Computed values

HSE06 hybrid DFT predicts that NiAs-type MgS has a formation energy of -1.6 eV per atom. In experiments on MgS (Fm-3m), the formation enthalpy is -346 kJ/mol (298.15 K).
r2SCAN's bands fitted to HSE06's (with spin-orbit coupling) predicts that Pb2PoTe (R-3m) (temperature: 300, bands: hse06, carriers: holes, doping: 19) has a band gap of the bands used, in HSE06 with spin-orbit coupling of 0.08 eV.
r2SCAN+rVV10 predicts that Y4Ta19Bi4Sb6O4 (#1) has a magnetic moment of 0.0 μB per atom.
r2SCAN+rVV10 predicts that Pb3Hf2O9F2 (C2/c) has a magnetic moment of 0.0 μB per atom.
r2SCAN meta-GGA predicts that HfTa2Sn (P42/mmc) has a volume of 19 Å³ per atom.
r2SCAN meta-GGA predicts that VO2 (#102) (NSP calculation) has a formation energy of -2.6 eV per atom. Experimentally, VO2 (P21/c) has a formation enthalpy of -714.1 kJ/mol (298 K).
r2SCAN meta-GGA predicts that the (101) surface of Ti3TaO8 (#115) has a surface energy of 0.9 J/m².
anisotropic Eliashberg theory in r2SCAN gives Tm4S3 (#221) a superconducting temperature by anisotropic Eliashberg theory in r2SCAN of 1.3 K.
r2SCAN+rVV10 gives Rb3AgAu3 (#44) a formation energy of -0.2 eV per atom.
r2SCAN meta-GGA gives ordered YW0.5Mo0.5B4 (#26) a bulk modulus of 225 GPa.
r2SCAN meta-GGA gives SnSb4As3 (#160) a shear modulus of 21 GPa and a Young's modulus of 52 GPa.
HSE06 hybrid DFT predicts that HgPtTe2Cl2 (P3121) has a calculated least direct gap of 1.05 eV.
r2SCAN meta-GGA gives L12 ScIn3 a formation energy of -0.4 eV per atom.
HSE06 hybrid DFT gives Li2Ca7Mg12P12S2 (P3m1) a density of 2.29 g/cm³ and an energy above competing phases of 12 meV/atom.
r2SCAN meta-GGA predicts that Sc3NCl3 (#214) has a magnetic moment of 0.0 μB per atom.
optB86b-vdW predicts that HfW2O8 (#164) has a density of 6.33 g/cm³ and an energy above competing phases of 69 meV/atom.
r2SCAN meta-GGA gives Hf2ReB2 (#127) a density of 14.46 g/cm³, an energy above competing phases of -34 meV/atom, a cohesive energy of 7.35 eV/atom and a states at Fermi level of 0.22 per eV per atom.
phonons at Γ and the response to a field (r2SCAN+rVV10) predicts that Tl2InGaTe4 (P4/nbm) has a static permittivity, as AMSET was given it of 32.6 and a polar phonon's effective energy of 9 meV.
r2SCAN+rVV10 gives the (301) surface of GaSn2Br5 (#140) a surface energy of 0.2 J/m².
optB86b-vdW gives Bi3Se4 (#166) a volume of 29 Å³ per atom. Experiment gives it a volume of 29.67 Å³/atom (diffraction).
r2SCAN+rVV10 gives In2Te (#164) a density of 5.75 g/cm³, an energy above competing phases of 81 meV/atom, a cohesive energy of 2.81 eV/atom and a states at Fermi level of 0.21 per eV per atom. Measurements on In2Te (phase not stated) find a density of 6.47 g/cm³.
DFT (PBEsol) gives TlCd4O4 (I4/m) a magnetic moment of 0.0 μB per atom.
HSE06 hybrid DFT predicts that GaAl4As5 (R3m) has a calculated least direct gap of 2.15 eV and a calculated band gap with spin-orbit coupling of 2.04 eV.
DFT (PBEsol) gives the (001) surface of RuBe2Si (#123) a surface energy of 2.0 J/m².
r2SCAN meta-GGA predicts that BiCdIn2O6 (#146) has a volume of 14 Å³ per atom.
phonons alone in PBEsol, with the spins held in order, at 300 K predicts that MnNi6Cu (#225) has a phonon-limited resistivity at 300 K of 7.62 μΩ cm and a phonon-limited mean free path of electrons at 300 K of 19.4 nm.
r2SCAN meta-GGA predicts that Y2WO6 (P2/c) has a magnetic moment of 0.0 μB per atom.
r2SCAN+rVV10 predicts that the (10-1) surface of KMoOCl5 (#12) has a surface energy of 0.1 J/m².
r2SCAN meta-GGA gives the (001) surface of Ta3W2MoN4 (#38) a surface energy of 1.4 J/m².
DFT (PBEsol) predicts that MgNiH3 (Pm-3m) has a density of 3.93 g/cm³, an energy above competing phases of 11 meV/atom and a states at Fermi level of 0.13 per eV per atom.
r2SCAN+rVV10 predicts that CsYO2 (#194) has a calculated band gap of 3.3 eV.
r2SCAN meta-GGA gives Pd4Cu5 (#139) a shear modulus of 48 GPa and a Young's modulus of 130 GPa.